| crystal | space group | system | method | result | experiment |
|---|---|---|---|---|---|
| mercuric fluoride | Fm-3m | - | PBE | V/N 15.0 Å3/atom | volume = 14.17 Å³/atom (diffraction) |
| ordered Sc0.5In0.5N | R-3m | - | MACE-MPA-0 (machine-learned potential) | Voigt–Reuss–Hill shear modulus 102.3 GPa; aggregate Young's modulus Y (VRH) 255.5 GPa; elastic constant C11 334.8 GPa; elastic constant C12 106.3 GPa; elastic constant C13 78.87 GPa; elastic constant C33 325.4 GPa | - |
| tetragonal potassium hexafluoroantimonate | P42/mcm | at 5 GPa | PET-OMat-S (machine-learned potential) | V/N 15.1 Å3/atom | - |
| AgCuAl2S4 | I-4 | - | PBE | volumetric mass density 3.644 g/cm³; average distance from each atom to its closest neighbor 2.319 Å; lattice constant a 5.518 Å; mean distance d_avg of the 4 nearest atoms from the Al site 2.282 Å | - |